When Rh3PtCu4 in P2/m is calculated with optPBE-vdW (remark: doubtful: it includes the strain energy of another functional's geometry), the ΔH_f is 0.01 eV/atom.
We ran r2SCAN meta-GGA on Nb₂O₅ in C2/m (+1.5% shear, axes [001] and [010]) and found that its E_strain is 0.236 meV/atom and its shear component of the stress tensor is 0.293 GPa.
When CaGaSn in P6₃/mmc is calculated with HSE06 hybrid DFT, the calculated band gap is 0.00 eV.
When Pt₇Pd in Fm3̄m is calculated with optB86b-vdW, the volume per atom is 15.3 A^3/atom.
We ran r2SCAN+D3(BJ) on Zr₂PdS₆ in P1̄ and found that its calculated band gap is 0.92 eV.
When C13H6S12 in P-1 is calculated with r2SCAN+D4, the volume per atom is 15.2 A^3/atom. As measured, it has a volume of 15.35 Å³/atom (150 K, diffraction).
We ran optPBE-vdW on PtNb2S6 in C2/m (at 2 GPa) and found that its volume per atom is 19.2 A^3/atom.
When ScAg₅As in P4/mmm ((001) in-plane biaxial strain of +1%) is calculated with r2SCAN meta-GGA, the volume per atom is 19.4 A^3/atom.
We ran r2SCAN meta-GGA on Ga2Al5Sb7 in R3m (+2% biaxial strain in the (0001) plane) and found that its calculated smallest direct gap is 0.525 eV.
When IrRu₅ in Cmmm (at a pressure of 12 GPa) is calculated with MS0, the DOS within ~0.2 eV of E_F is 0.898 states/eV per atom.
We ran TASK on SrCF in C2/m and found that its effective mass of electrons is 0.93 m0.
When Pd2Ni in Pnma (spins alternating (010) planes) is calculated with DFT (PBEsol), the volume per atom is 13.3 A^3/atom.
When ZrNb3Si2 in Fmm2 is calculated with SevenNet-l3i5 (machine-learned potential), the volume per atom is 17.2 A^3/atom.
We ran r2SCAN meta-GGA on CoCu₁₁ in C2/m and found that its net magnetization is 0.16 μ_B/atom.
When Cs₂RbNbOF₅ in I4mm is calculated with r2SCAN meta-GGA, the unit cell dimension a is 6.672 Å, the lattice constant c is 9.351 Å, the volumetric mass density is 4.430 g/cm3 and the average nearest-neighbor distance is 2.310 Å.
When MgHfPtZn in P4₂/mmc ((001) in-plane biaxial strain of +1.2%) is calculated with PET-OMAD-S (machine-learned potential), the volume per atom is 16.8 A^3/atom.
When RuCo₂CuAl₄ in I4/mmm ((001) in-plane biaxial strain of +0.75%) is calculated with MS-PBEl, the DOS within ~0.2 eV of E_F is 0.337 states/eV per atom.
We ran PET-OMat-S (machine-learned potential) on FePd₄Mn₄ in C2/m (remark: not the ground state) and found that its frequency of the lowest Γ-point optical mode (negative values denote imaginary frequencies) is 75.14 cm^-1.
We ran r2SCAN+D3(BJ) on AgReO₄ in I4₁cd and found that its static ε_r is 6.4.
When C₁₄H₁₆N₂Se₆ in P1̄ (at a pressure of 4 GPa) is calculated with rSCAN (remark: doubtful), the reciprocal of the direction-averaged inverse hole effective mass is 2.039 m0.
We ran DFT (PBEsol) on CaCu₄As₂ in R3̄m and found that its DOS within ~0.2 eV of E_F is 0.215 states/eV per atom.
When scheelite SrWO₄ (+1.5% uniaxial strain parallel to [110]) is calculated with mBJ, the effective mass of electrons is 3.92 m0.
We ran DFT (PBEsol) on ZrRuCoAl in F4̄3m and found that its frequency of the lowest Γ-point optical mode (negative values denote imaginary frequencies) is 216.9 cm^-1.
We ran rev-vdW-DF2 on Sn₄GeS₄Se₆ in P3m1 (+2.4% uniaxial strain parallel to [0001]) and found that its E_strain is 0.808 meV/atom and its applied uniaxial stress (σ > 0 for tension) is 0.532 GPa.
We ran evGW@r2SCAN on Sc₂Ge₂O₅ in P3̄m1 and found that its threshold energy for strong absorption (10 per micrometer) is 1.828 eV, its power reflection coefficient at 589 nm is 22.52 %, its refractive index at 589 nm is 2.671, its k (589 nm) is 0.560, its refractive index at 193 nm is 2.540 and its k (193 nm) is 1.789.
We ran MACE-MPA-0 (machine-learned potential) on fcc Rh and found that its aggregate compressional wave velocity V_P is 6.413 km/s, its S-wave velocity of the polycrystalline material is 3.515 km/s and its elastic Debye temperature θ_D is 482.4 K. As measured, it has a longitudinal speed of sound of 6 km/s, a transverse speed of sound of 3470 m/s and a Debye temperature of 480 K (compiled low-temperature limit).
We ran DFT (PBEsol) on Bi₂Ir₂O₇ pyrochlore and found that its DOS within ~0.4 eV of E_F is 0.346 states/eV per atom.
We ran HSEsol on Ga₄AlBN₄Sb₂ in Cm and found that its calculated band gap is 0.00 eV.
We ran PET-OMat-S (machine-learned potential) on Co₃NiCu₂ in P4mm ((001) in-plane biaxial strain of -0.5%) and found that its volume per atom is 11.1 A^3/atom.
When RbCu₂Zn₂As₃ in P4̄m2 is calculated with AM05, the DOS within ~0.2 eV of E_F is 0.448 states/eV per atom.
When La4SiSbSe2 in Imma is calculated with SevenNet-0 (machine-learned potential) (remark: without LO-TO splitting), the highest Γ-point phonon frequency is 203 cm^-1.
When DyCuNiGe₂ in I4̄m2 is calculated with DFT-LDA, the net magnetization is 0.95 μ_B/atom.